{"formula": "tetragonal intermetallic Rh3CuZn4", "sg": "I4/mmm", "xc": "r2SCAN", "shear modulus [GPa]": 73, "Young's modulus of elasticity [GPa]": 192}
{"formula": "tetragonal scandium oxide (Sc2O)", "sg": "I4_1/amd", "xc": "r2SCAN", "mean imaginary relative permittivity ε″ due to interband transitions in the 800–2500 nm range": 21.7, "average 700–1350 nm optical absorption per particle volume for a small spherical nanoparticle in water [μm² per μm³]": 8.6, "average 400–700 nm optical absorption per particle volume for a small spherical nanoparticle in water [μm² per μm³]": 23.4}
{"formula": "orthorhombic intermetallic Y3Ni4Zn2", "sg": "Amm2", "xc": "r2SCAN+rVV10", "shear modulus [GPa]": 33, "Young's modulus of elasticity [GPa]": 90}
{"formula": "monoclinic silver cadmium gallium telluride (AgCdGaTe3)", "sg": "Cm", "xc": "r2SCAN", "lattice thermal conductivity along the most conductive direction at 300 K (BTE, r2SCAN) [W/m-K]": 2.18}
{"formula": "NaCuSe2", "sg": "P21/c", "xc": "r2SCANh", "calculated min. direct gap [eV]": 1.28, "density [g/cm3]": 4.71, "formation energy with respect to competing phases [meV/atom]": 27}
{"formula": "LN-type zinc metastannate", "xc": "HSEsol", "mean atomic volume [Å3/atom]": 10.9}
{"formula": "CdPt3O6", "sg": "Cmmm", "xc": "HSE06", "ΔE_f [eV/atom]": -0.70}
{"formula": "monoclinic GaCuSeS", "sg": "Cc", "case": "temperature: 300, bands: hse06, carriers: electrons, doping: 19", "xc": "strained cells' stresses (r2SCAN)", "longitudinal modulus M passed to AMSET [GPa]": 125}
{"formula": "BaTi2O5", "sg": "C2", "xc": "HSE06", "net magnetization [μ_B/atom]": 0.00}
{"formula": "triclinic aluminum tin oxide (Al2Sn4O11)", "sg": "P-1", "xc": "DD-RSH-CAM with spin-orbit coupling", "calculated energy gap [eV]": 5.37}
{"formula": "orthorhombic NbPSe", "sg": "Immm", "xc": "r2SCAN", "shear modulus [GPa]": 80, "Young's modulus of elasticity [GPa]": 200}
{"formula": "hexagonal potassium tetrasilicate", "sg": "P6_3/m", "xc": "HSE06", "calculated min. direct gap [eV]": 7.06}
{"formula": "rhombohedral calcium nitride", "sg": "R-3c", "xc": "derived from AMSET without the carriers' screening of phonons (r2SCAN's bands fitted to HSE06's, with spin-orbit coupling), and from the phonons' Boltzmann equation (r2SCAN)", "figure of merit zT at 600 K and optimal hole doping, with κ_l scaled from its 300 K value": 0.108}
{"formula": "mullite-type Mn2SmO5", "xc": "r2SCAN", "density [g/cm3]": 6.28, "formation energy with respect to competing phases [meV/atom]": -83, "lab value": "density = 6.25 g/cm³ (X-ray)"}
{"formula": "cubic intermetallic ScZrOs2", "sg": "Fm-3m", "xc": "r2SCAN, with independent particles", "extinction coefficient κ of the film at a wavelength of 248 nm": 3.39, "real part of the film's complex refractive index at 248 nm": 2.29}
{"formula": "orthorhombic scandium nickel germanide (Sc2Ni2Ge3)", "sg": "Cmcm", "xc": "r2SCAN", "plasma energy ħω_p (r2SCAN) [eV]": 2.32, "300 K resistivity of 8-nm-wide square nanowires calculated with the r²SCAN functional [μΩ·cm]": 62.4, "Ziman resistivity ρ_e-ph at T = 77 K (r²SCAN) [μΩ·cm]": 8.64, "electron transport lifetime τ_tr at 300 K (Drude model, r2SCAN) [fs]": 14.8, "temperature coefficient of resistivity (TCR) due to electron-phonon scattering at 300 K, calculated with r2SCAN [% per K]": 0.369, "ratio of the resistivity along the least conductive direction to that along the most conductive": 2.41}
{"formula": "Sr3Pt2", "sg": "R-3", "xc": "r2SCAN+rVV10, from the Fermi surface", "mean free-carrier plasma frequency ω_pl [eV]": 2.11}
{"formula": "triclinic KSb2Se4", "sg": "P-1", "xc": "AMSET without the carriers' screening of phonons (r2SCAN's bands fitted to HSE06's, with spin-orbit coupling)", "AMSET-calculated hole mobility μ_h at 600 K [cm² V⁻¹ s⁻¹]": 6, "AMSET power factor S²σ at optimal hole doping at 600 K [μW/(cm K²)]": 5.1, "p-type Seebeck coefficient S (10¹⁹ cm⁻³, 600 K, AMSET) [μV K⁻¹]": 421, "p-type zT_max at 600 K for an assumed κ_lat": 0.26, "AMSET-calculated p-type mobility at 600 K along the axis with the second-highest mobility [cm² V⁻¹ s⁻¹]": 6, "inverse hole lifetime due to polar phonons in the impurity-free crystal at 600 K [per ps]": 285.0}
{"formula": "rhombohedral intermetallic Ho2Tm2Co3", "sg": "R-3m", "xc": "r2SCAN", "remark": "4f moments left out", "net magnetization [μ_B/atom]": 0.00}
{"formula": "rhombohedral AlGeTe", "sg": "R-3m", "xc": "HSE06 with spin-orbit coupling where it matters, at 300 K", "HSE06 electron DOS mass [m_e]": 0.14}
{"formula": "scandium aluminate perovskite", "xc": "PBEsol, with HSE06's band energies", "acoustic phonon contribution to electron resistivity (to the nearest 5%) [%]": 10, "electron momentum relaxation time [fs]": 7, "best-axis electron mobility from a full-matrix-element calculation [cm² V⁻¹ s⁻¹]": 6, "magnitude of the thermoelectric power α for electron doping of 10¹⁸ cm⁻³ within that model [μV K⁻¹]": 670, "electron density-of-states effective mass (HSE06) [m_e]": 6.55, "weighted electron mobility μ(m*_DOS/m_e)^(3/2) [cm² V⁻¹ s⁻¹]": 61}
{"formula": "orthorhombic yttrium copper antimonide (YCu2Sb2)", "sg": "Cmcm", "xc": "r2SCAN+rVV10", "density [g/cm3]": 7.52, "formation energy with respect to competing phases [meV/atom]": 36, "E_coh per atom [eV/atom]": 4.18, "total DOS at the Fermi energy [per eV per atom]": 0.23}
{"formula": "orthorhombic mercuric chromate", "sg": "Cmcm", "xc": "DD-RSH-CAM with spin-orbit coupling", "calculated energy gap [eV]": 3.99}
{"formula": "orthorhombic potassium sodium indium arsenide (K2NaInAs2)", "sg": "Ibam", "xc": "HSE06", "mean atomic volume [Å3/atom]": 29.6, "lab value": "volume = 29.26 Å³/atom (diffraction)"}